Calculated properties

1. monoclinic TaW₂ (No. 11): PET-OMAD-S (machine-learned potential) shear modulus (VRH average) 93.68 GPa, Hill Young's modulus E_H 250.1 GPa, ν (Hill average) 0.335, longitudinal wave speed c_L in a polycrystal 4.496 km s⁻¹, transverse wave speed c_T in a polycrystalline solid 2.241 km s⁻¹, Debye temperature from elastic wave velocities 295.4 K
2. (010) monoclinic Hg₂ZnSeTe₂ surface (No. 8), film thickness 6.6 Å: HSE03 electron affinity 3.9 eV
3. Cd3Se2Te (Fdd2), (010) surface, 6.6 Å film: DFT (r2SCAN) theoretical direct gap E_g,dir 1.924 eV
4. Au3CuIn, (100) film, about 8 Å thick (on the ordered crystal's own axes), with Sn for the outermost In: DFT (r2SCAN) near-Fermi-level density of states (DOS, window half-width ≈ 0.2 eV) 0.397 states/eV per atom
5. cubic MgYPt₂ (No. 225), neutral Y-on-Pt antisite (Y_Pt), 32-atom supercell: hybrid DFT (HSE06) near-Fermi-level density of states (DOS, window half-width ≈ 0.4 eV) 0.394 states/eV per atom
6. tetragonal Sr₂AuAg₃Al₄ (No. 115), neutral native Sr interstitial (Srᵢ), 30-atom supercell: r²SCAN-L near-Fermi-level density of states (DOS, window half-width ≈ 0.4 eV) 0.432 states/eV per atom
7. (100) orthorhombic Ba₃Ge₄ surface (No. 71), film thickness 6.4 Å: DFT-PBEsol near-Fermi-level density of states (DOS, window half-width ≈ 0.2 eV) 0.593 states/eV per atom
8. Rh8Al5Ga3 (P1): TM theoretical electronic band gap 0.0 eV
9. rhombohedral CdZn₃O₄ (No. 166), neutral Zn-on-Cd antisite (Zn_Cd), 32-atom supercell: hybrid DFT (HSE06) theoretical widest gap in the density of states around E_F 2.013 eV, theoretical E_LUMO − E_HOMO 2.013 eV; vs experiment: CdZn3O4 (alloy, P63mc): band gap 2.46 eV (film, near-band-edge luminescence)
10. (110) tetragonal HfZr₄Zn surface (No. 123), film thickness 6.6 Å: DFT (r2SCAN) surface formation energy 1.6 J m-2
11. Te2SeO7 (Pmn21): rVV10 average volume per atom 16 Å³/atom
12. Bi₂In₂Sb₂Te₉, substitutional Cd impurity at the Bi site (Cd_Bi) in a sheet, on 1 of 4 sublattice sites: DFT-PBEsol cell length a 4.229 Å, b lattice parameter 11.23 Å, thickness t measured between outermost atomic centres 7.434 Å, mean distance between the dopant and its 6 nearest neighbours 3.037 Å, change in the in-plane area per atom -1.516 %
13. orthorhombic Cs₂TaBr₂Cl₂I₂ (No. 69): DFT-PBEsol average volume per atom 35 Å³/atom
14. Ba2MgZn3Si4 (P-4m2), Pb substituting for Si (site 1 of 3), 12.5% Pb: DFT-PBEsol (remark: doubtful) near-Fermi-level density of states (DOS, window half-width ≈ 0.4 eV) 0.273 states/eV per atom
15. trigonal Ga₃Al₂BAs₆ (No. 156), neutral F interstitial defect (Fᵢ), 48-atom supercell, elemental reference states: DFT (r2SCAN) E_form -3.0 eV
16. (010) monoclinic Pd₂AsTe surface (No. 14), film thickness 9.7 Å: DFT-PBEsol surface formation energy 0.8 J m-2
17. rhombohedral InGaAl₂O₆ (No. 148), substitutional Cd impurity at the In site (Cd_In), on 1 of 4 sublattice sites: r²SCAN+rVV10 cell spin magnetic moment 1 μ_B, maximum site-projected spin moment 0.117 μ_B
18. (110) cubic HfZrMoIr surface (No. 216), film thickness 9.2 Å: DFT (LDA) near-Fermi-level density of states (DOS, window half-width ≈ 0.2 eV) 1.081 states/eV per atom
19. monoclinic Ti₂Br₄ICl (No. 6): DFT (LDA) (remark: doubtful: it includes the strain energy of another functional's geometry) formation energy per atom -1.6 eV/atom
20. hexagonal BaCa₃Pd (No. 194): PET-MAD-S 1.6 (machine-learned potential) average volume per atom 40 Å³/atom
21. GaAl3PAs3 (Amm2): DFT (r2SCAN) theoretical widest gap in the density of states around E_F 1.613 eV, theoretical E_LUMO − E_HOMO 1.613 eV
22. full-Heusler MnCo₂Al, substitutional Bi impurity at the Mn site (Bi_Mn), on 1 of 8 sublattice sites: DFT (r2SCAN) near-Fermi-level density of states (DOS, window half-width ≈ 0.4 eV) 0.674 states/eV per atom, spin polarization around the Fermi energy 18.43 %, cell spin magnetic moment 31.74 μ_B, maximum site-projected spin moment 3.094 μ_B
23. bixbyite In₂O₃, substitutional Au impurity at the In site (Au_In) (site 1 of 2), on 1 of 16 sublattice sites: SCAN+rVV10 theoretical widest gap in the density of states around E_F 0.821 eV, theoretical E_LUMO − E_HOMO 0.496 eV; vs experiment: undoped In2O3 (Ia-3): band gap 2.6 eV (298 K, indirect)
24. cubic AuBiAs (No. 198), neutral Au-on-Bi antisite (Au_Bi), 24-atom supercell: PBEsol+D3(BJ) near-Fermi-level density of states (DOS, window half-width ≈ 0.4 eV) 0.462 states/eV per atom
25. Mn5Si3-type Y₅Si₃: vdW-DF-cx near-Fermi-level density of states (DOS, window half-width ≈ 0.4 eV) 0.665 states/eV per atom
26. Na3Tl2Br5 (C2/m), (100) surface, 12.6 Å film: HSE03+SOC ionization energy 6.7 eV
27. orthorhombic WAlO₄ (No. 65), substitutional Sc impurity at the W site (Sc_W), on 1 of 4 sublattice sites: DFT (r2SCAN) cell length a 6.359 Å, b lattice parameter 6.528 Å, cell parameter along the c axis 2.943 Å, mean distance between the dopant and its 6 nearest neighbours 2.068 Å, ΔV_atom/V_atom 2.471 %
28. tetragonal VCo₆Ge (No. 123), substitutional Si impurity at the Ge site (Si_Ge), on 1 of 4 sublattice sites: DFT (r2SCAN) (remark: doubtful) cell length a 3.537 Å, cell parameter along the c axis 7.219 Å, mean distance between the dopant and its 12 nearest neighbours 2.505 Å, ΔV_atom/V_atom -0.885 %
29. C15 TaV₂ (No. 227), substitutional Sc impurity at the Ta site (Sc_Ta), on 1 of 8 sublattice sites: DFT (r2SCAN) ΔE_sub 1.7 eV
30. chalcopyrite CuAlSe₂: r²SCAN+rVV10 theoretical widest gap in the density of states around E_F 1.438 eV, theoretical E_LUMO − E_HOMO 1.438 eV; vs experiment: band gap 2.7 eV
31. Ta2WMoS8 (P3m1), V substituting for Ta (site 1 of 2), 1 in 6: rVV10 maximum site-projected spin moment 1.100 μ_B
32. kutnohorite CaMnC₂O₆, substitutional Bi impurity at the Ca site (Bi_Ca), on 1 of 4 sublattice sites: mBEEF (remark: doubtful: it includes the strain energy of another functional's geometry) ΔE_sub 7.9 eV